Computed values

crystal	space group	system	experimental value	method	remark	result
HfZrP2ICl	-	sheet	-	rev-vdW-DF2	-	valence band maximum below the vacuum level 5.73 eV
epsilon-iron monosilicide	P213	-	-	DFT (PBEsol)	-	cell volume per atom 10.7 Å3/atom
MnHg2Ga2	Fmmm	-	-	MACE-MPA-0 (machine-learned potential)	not the ground state	Hill shear modulus 30.71 GPa; Young's modulus (Voigt–Reuss–Hill average) 76.24 GPa
half-Heusler MgAuSn	F-43m	-	volume 21.95 Å³/atom (diffraction)	WC	-	cell volume per atom 22.1 Å3/atom
InGaP2	P3m1	+1.6% uniaxial strain along [0001]	-	GFN1-xTB (tight binding)	-	cell volume per atom 24.3 Å3/atom
CaAl2Si2	P-3m1	(0001) biaxial strain, ε = +1%	unstrained CaAl2Si2 (P-3m1): volume 21.11 Å³/atom (diffraction)	DFT (r2SCAN)	-	cell volume per atom 21.4 Å3/atom
MgSnO2	P4mm	in the unit cell of CdSnO2	-	rev-vdW-DF2	doubtful	orientationally averaged effective hole mass (harmonic average) 1.156 m_e
TiRuIrAl	P4mm	-1.5% uniaxial strain along [001]	-	PET-MAD-S 1.6 (machine-learned potential)	-	lowest optical phonon frequency at Γ (imaginary shown as negative) 130.7 cm-1
θ-alumina	-	under 5 GPa pressure	-	DFT (PBEsol)	-	orientationally averaged effective hole mass (harmonic average) 3.735 m_e
antimony trisulfide	R-3m	-	Sb2S3 (Pnma): smallest direct gap 1.72 eV (single crystal, optical absorption)	PBE+D3(BJ)	-	calculated lowest direct bandgap 0.205 eV
Ga2YB3As6	P3m1	in the unit cell of Ga2InB3As6	-	DFT-LDA	-	mean density of states in a window of roughly ±0.4 eV centred on EF 0.485 states/eV per atom
LiAgIn2S4	I-4	-	-	PBE0@PBE	-	calculated lowest direct bandgap 3.035 eV
Na3Eu3GaAs4	P63mc	-	-	PBE+U	-	cell volume per atom 27.5 Å3/atom
InGaSSe	-	2D form, uniaxially strained in-plane by +4.8%, normal to a shortest lattice vector	-	HSE06@PBE	doubtful	conduction band minimum below the vacuum level 4.75 eV
Mg2CuO3	Immm	-	-	RPBE+D3	-	calculated bandgap energy 0.00 eV
ordered Zr0.5Ti0.5Se2	-	2D form	-	PET-OMat-S (machine-learned potential)	-	lowest optical phonon frequency at Γ (imaginary shown as negative) -83.08 cm-1
CoNi2Si6	Immm	under 10 GPa pressure	-	DFT (r2SCAN)	-	largest Ni–ligand distance in the first coordination shell 2.289 Å; volume change -4.715 %
MoSb2	Pnnm	-	-	DFT (PBE)	-	mass per unit volume 7.847 g/cm3; mean NN distance 2.716 Å; lattice constant a 6.323 Å; unit-cell parameter b 6.999 Å; lattice parameter c 3.247 Å; average distance from the Mo site to its 6 nearest neighbors 2.738 Å
GeSn7	P-43m	-1.6% uniaxial strain along [110]	-	SCAN	-	cell volume per atom 33.3 Å3/atom
HfWO5	Pmn21	[100] axis strained by -3.6%, remaining dimensions unchanged	-	PET-OMat-S (machine-learned potential)	-	E_strain 20.63 meV/atom; σ_uniaxial (tensile > 0) -13.01 GPa
In4AlGaPAs5	Cm	-	-	DFT (PBEsol)	-	formation enthalpy -0.24 eV/atom
zinc-blende cadmium selenide	-	+1% uniaxial deformation along [110]	unstrained CdSe (zincblende, F-43m): band gap 1.7 eV (300 K)	PBE0	-	calculated lowest direct bandgap 2.008 eV
Mg3ZnSe4	P-43m	on the lattice of ZnCd3Se4	-	DFT (r2SCAN)	-	electron effective mass m* 0.19 m_e
CdMnO2	Pmmm	-	-	DFT (PBE)	-	mean density of states in a window of roughly ±0.4 eV centred on EF 0.060 states/eV per atom; largest atomic spin magnetic moment 4.209 μB